## Cu1 Mn6 Ru2 in I4/mmm, no. 139
DFT (r2SCAN) results
magnetic moment: 0.00 μB/atom

## defect chalcopyrite zinc indium selenide(100), against: water
DFT (r2SCAN) results
semilocal ionisation energy: 6.63 eV
semilocal electron affinity: 5.10 eV

## Ti2CuBe3 in R-3m
DFT (PBE) results
magnetic moment: 0.36 μB/atom
experiment: TiBe1.5Cu0.5 (alloy, Fd-3m): saturation moment per atom = 0.08 μB (from spontaneous magnetization)

## Mg1 Pb5 in P$\bar{6}$m2, no. 187
DFT (r2SCAN) results
computed band gap: 0.00 eV

## ErIrSn in P-62m
DFT (PBE) results
shear modulus: 45 GPa
Young's modulus: 121 GPa

## CsAgTe in P4/nmm
DFT (r2SCAN) results
density: 5.66 g/cm³
energy above competing phases: 49 meV/atom
cohesive energy: 2.68 eV/atom

## wurtzite manganous oxide, start: HSE06
spin-polarised G0W0@HSE06 results
margin from the conduction edge up to the lowest empty d level by G0W0 from HSE06: 3.43 eV

## Cu1 La1 O5 Ra1 Tl1 in P2$_{1}$, no. 4
DFT (r2SCAN) results
volume: 15.5 Å³/atom

## Au1 Cd1 Cs1 S2 in Cmme, no. 67
DFT (PBE) results
formation energy: -0.75 eV/atom

## CdNpO4 in Cmmm
DFT (r2SCAN) results
bulk modulus: 133 GPa

## scheelite-type lead(II) tungstate in I4$_{1}$/a, no. 88
hybrid DFT (HSE06) results
computed least direct gap: 4.71 eV
density: 8.25 g/cm³
energy above competing phases: -53 meV/atom
experiment: optical gap = 4.3 eV (exciton peak from polarized reflectivity), density = 8.3 g/cm³ (scheelite, single crystal)

## Ag2 Ba1 Sn1 Te4 in I222, no. 23
hybrid DFT (HSE06) results
computed band gap: 0.23 eV